DFT results

Mn4Sn2CN [P-3m1] | PET-OMat-S (machine-learned potential) | formation energy: -0.05 eV atom⁻¹
Rb4Pd3Ni3S8 [C2], under biaxial strain of -1% in the (001) plane | SevenNet-0 (machine-learned potential) | average volume per atom: 24.5 Å3/atom
InCrV2O8 [C2/m], -3% biaxial strain in (001), no Poisson relaxation | GGA-PBEsol | average nearest-neighbor distance ⟨d_NN⟩: 1.754 Å | distance from vanadium to the closest atom in its first coordination shell: 1.664 Å | maximum first-shell V–neighbour separation r_max: 1.760 Å
InGa [Pm-3m] | LAK (remark: doubtful) | ⟨v_F⟩: 15.10 10⁵ m/s
MoSe2, 2D sheet, under an in-plane biaxial strain of +1.5% | GGA-PBEsol | E(ε) − E(0): 5.588 meV atom⁻¹ | mean in-plane 2D stress (positive = tensile): 2.037 N/m
Pb3ZrSn2O9 [Pmm2], +1% biaxial strain in (001), no Poisson relaxation | r²SCAN (remark: doubtful) | hole eff. mass (directional harmonic avg.): 1.740 mₑ
CdPTe3 [C2/m] | PBE+D3(BJ) | formation energy: -0.03 eV atom⁻¹
Y2PtZn [P4/mmm], under biaxial strain of +1% in the (001) plane | SevenNet-l3i5 (machine-learned potential) | average volume per atom: 22.5 Å3/atom
TaNb3O8 [Cmmm] | GGA-PBE | average volume per atom: 12.0 Å3/atom
HgZnTe2 [P-4m2] | MACE-MPA-0 (machine-learned potential) (remark: without LO-TO splitting) | ω_max(Γ): 149 cm⁻¹
Al4P2AsSb [Cm] | GGA-PBE (remark: doubtful) | average electron effective mass: 0.34 mₑ
RuCo3NiSi10 [Imm2] | GGA-PBEsol | density of states within about 0.4 eV of the Fermi energy: 0.362 states/eV per atom
MoWO6 [P4/mmm] | GGA-PBEsol (remark: doubtful: the gap is so narrow that the bands may be inverted) | average electron effective mass: 0.21 mₑ
zincblende CdS | PBE+SOC | average electron effective mass: 0.13 mₑ [lab value: CdS (phase not stated): electron mass 0.21 m_e (weighted average over directions)]
Ba4Hf3ZrO10S2 [P4mm], -1% biaxial strain in the (001) plane | HSE06@PBE | calculated bandgap energy: 3.70 eV
In3GaO6 [R3] | PBE0@PBE | calculated bandgap energy: 3.66 eV
Mg2AsCl [R3m] | MACE-MPA-0 (machine-learned potential) (remark: doubtful: it relaxed to a cell whose proportions differ from the given one's by over 8%) | stiffness matrix element C44: 9.46 GPa | Voigt-Reuss-Hill Poisson ratio ν_VRH: 0.335 | polycrystalline longitudinal sound velocity: 4.523 km s⁻¹ | v_t (polycrystal): 2.254 km s⁻¹ | Θ_D (elastic): 249.2 K
CuSb2Au [Cmmm], using the AgSb2Au cell parameters | LDA | average nearest-neighbor distance ⟨d_NN⟩: 2.835 Å | average Cu-site bond length (10 nearest neighbors): 3.003 Å
BiTe [R-3m], +1% biaxial strain in the (0001) plane | GGA-PBE | ε_⊥ (normal to the (0001) plane): -1.529 %
antiperovskite Fe3GaN | GGA-PBE | ρ: 7.648 g/cm^3 | average nearest-neighbor distance ⟨d_NN⟩: 2.053 Å | unit-cell parameter a: 3.793 Å | average Fe-site bond length (2 nearest neighbors): 1.896 Å [lab value: a = 3.797 Å (powder, X-ray diffraction)]
ReO3-type WO3, under biaxial strain of +2.4% in the (001) plane | GW (G₀W₀@LDA) | calculated E_g^dir: 2.073 eV [lab value: unstrained WO3 (P21/c): smallest direct gap 3.5 eV (direct optical gap, photoelectrochemical)]
RbNb2O5 [Cmmm], under biaxial strain of -2.25% in the (001) plane | r²SCAN | unit-cell parameter a: 4.053 Å | b: 12.24 Å | lattice parameter c: 3.951 Å | ρ: 5.952 g/cm^3 | average nearest-neighbor distance ⟨d_NN⟩: 2.088 Å | distance from niobium to the closest atom in its first coordination shell: 1.956 Å
NbMoRuCo [Pmmm], under biaxial strain of -2.4% in the (001) plane | LDA | density of states within about 0.2 eV of the Fermi energy: 1.032 states/eV per atom | ⟨v_F⟩: 4.372 10⁵ m/s
GaAl3Sb2As2 [Pm], ε_[010] = +2%, uniaxial | PBEsol+D3(BJ) | calculated E_g^dir: 0.298 eV
InAlPAs [P3m1] | GGA-PBEsol | lowest zone-centre optic mode frequency (negative when imaginary): 62.54 cm⁻¹
Ag3CuI4 [R-3m] | GGA-PBE | lowest zone-centre optic mode frequency (negative when imaginary): -39.15 cm⁻¹
AlB3As4 [Imm2] | PET-MAD-S 1.6+D3(BJ) (machine-learned potential) (remark: doubtful: it relaxed to a cell whose proportions differ from the given one's by over 8%; without LO-TO splitting) | ω_max(Γ): 935 cm⁻¹
PbTiO2Se [P4/mmm] | GGA-PBEsol | formation energy: -1.62 eV atom⁻¹
rutile-type IrO2, under 4 GPa pressure | GGA-PBEsol | out-of-plane (c-axis) ρλ product: 15.23 10⁻¹⁶ Ω m²
FeB-type MnB, under biaxial strain of +4.5% in the (001) plane | GGA-PBEsol (remark: doubtful) | E(ε) − E(0): 53.72 meV atom⁻¹
ScSbSe2Te, sheet | r2SCAN+D3(BJ) (remark: doubtful) | ionization energy: 4.86 eV
alpha-WB [I41/amd], ε_[001] = -3%, uniaxial | PET-OMAD-S (machine-learned potential) | E(ε) − E(0): 12.15 meV atom⁻¹ | uniaxial stress (+ tensile, − compressive): -13.02 GPa